formula; space group; case; theory; remark; result; measured
BeHg₂Te₃; Cmc2₁; -; mBJ; -; "strong-absorption onset (α = 10 μm⁻¹) 2.116 eV; power reflection coefficient at 589 nm 35.31 %; real refractive index (589 nm) 3.873; extinction coefficient κ (λ = 589 nm) 0.449; real refractive index (193 nm) 1.620; extinction coefficient κ (λ = 193 nm) 2.290"; -
CsTaSb2O8; C2/m; -; SevenNet-l3i5+D3(BJ) (machine-learned potential); -; enthalpy of formation -1.75 eV per atom; -
ordered KTe₀.₇₅Se₀.₂₅; Pm; -; r²SCAN; -; calculated minimum direct band gap 1.120 eV; -
Al₄MnPd₅; P4/mmm; -; HSE; not the ground state; magnetization M 0.47 μB/atom; -
Ti₄NbW₃Cu₄; P1̄; external pressure of 5 GPa; HSE; -; volume per atom 14.5 Å^3/atom; -
Ca₅Cd₂; C2/c; -; GGA-PBEsol; -; DOS near EF (about ±0.4 eV) 0.965 states/eV per atom; -
Ba₆SSe₃Te₂; C2/m; biaxially strained by -2.4% in the (100) plane; CAM-B3LYP; -; calculated band gap Eg 5.37 eV; -
Sr₂VS₄; I4/mmm; -; r²SCAN; -; "DOS near EF (about ±0.2 eV) 0.345 states/eV per atom; spin polarization near EF 84.35 %; largest single-site spin moment (m_max) 1.121 Bohr magnetons"; -
CuWS₄; P2/c; external pressure of 4 GPa; r2SCAN+SOC; -; volume per atom 17.4 Å^3/atom; -
Zr₄RuSi₄; C2/m; +1.2% [010]/[001] shear strain; PET-OMat-S (machine-learned potential); -; "strain energy per atom 1.045 meV/atom; shearing stress 1.587 GPa"; -
NaCl-type CdS; -; external pressure of 7.5 GPa; HSE; -; "a 5.320 Å; D_calc 6.374 g/cm3; nearest-neighbor distance averaged over all atoms 2.660 Å; d_min(Cd–first shell) 2.660 Å; d_max from Cd to its first coordination shell 2.660 Å; relative volume variation -7.449 %"; "CdS (Fm-3m) at ambient pressure: a = 5.464 Å (powder); CdS (hexagonal, P63mc) at ambient pressure: density = 4.82 g/cm³ (298 K)"
BaAgCl₆; R3̄m; -; LDA; -; enthalpy of formation -1.37 eV per atom; -